Simulation summary

At the HSE level, the (100) surface plane of Ag8Al (I4/mmm) (4.3-Å-thick slab) shows a theoretical band gap Eg of 0.00 eV.

At the HSE level, CaAg4Zn2 (I4/mmm) shows a theoretical band gap Eg of 0.00 eV.

At the HSEsol level, the (010) surface plane of MgInBr3 (Pnma) (7.8-Å-thick slab) shows a theoretical band gap Eg of 4.03 eV.

At the HSE level, Ni6Cu2SnPb11 (Pm) shows a theoretical band gap Eg of 0.00 eV.

At the HSE level, the (10-10) surface of Ti6N2O (P-31m) (17.8 Å film) shows a theoretical band gap Eg of 0.00 eV.

According to HSE, the (110) surface of Hf5Fe4Pd (P4/mmm) (8.7 Å film) has a theoretical band gap Eg of 0.00 eV.

At the r²SCAN level, the (101) surface plane of Ag4Cu (I4/m) (10.0-Å-thick slab) shows a theoretical band gap Eg of 0.00 eV.

At the HSE level, a film, in (110) orientation, of MoPtPd (around 11 Å in thickness, indices relative to the ordered structure's axes, outermost Pd exchanged for Au) shows a theoretical band gap Eg of 0.00 eV.

At the MS1 level, a nanosheet of TaNi2Te3 (P21/m) (1 monolayer) shows a theoretical band gap Eg of 0.00 eV.

According to HSE, the (001) surface of SnGe2 (Cmcm) (3.4 Å film, hydrogen-capped) has a theoretical band gap Eg of 0.67 eV.

According to r2SCAN+SOC, Ba2Se3 (I41md) has a theoretical band gap Eg of 1.05 eV.

At the mBEEF level, Sc2Ni2Se7 (Fd-3m) shows a theoretical band gap Eg of 0.00 eV.

According to HSE, AgAlSe2 (P3m1) (remark: doubtful: the cells may differ in a second way, such as a distortion that only some of them made, so their differences needn't come from the stated change) has a theoretical band gap Eg of 1.85 eV. In the lab, AgAlSe2 (I-42d) shows a band gap of 2.7 eV (powder, diffuse reflectance).

According to MS0, the (100) surface plane of Si2C (I-4m2) (6.5-Å-thick slab) has a theoretical band gap Eg of 0.00 eV.

According to HSE, the (100) surface plane of Ir4CuGa3 (I4/mmm) (6.4-Å-thick slab) has a theoretical band gap Eg of 0.00 eV.

At the GGA-PBEsol level, the (10-11) surface plane of La6Al7 (R-3m) (14.9-Å-thick slab) shows a theoretical band gap Eg of 0.00 eV.